Calculated properties

Q: What does r²SCAN give for Bi<sub>2</sub>YO<sub>4</sub>Cl in P4/mmm?
A: The cell volume per atom is 17 Å3/atom.
Experiment gives it a volume of 16.46 Å³/atom (diffraction).

Q: What does r²SCAN give for Ho3Tl5 in Cmcm?
A: The cell volume per atom is 26 Å3/atom.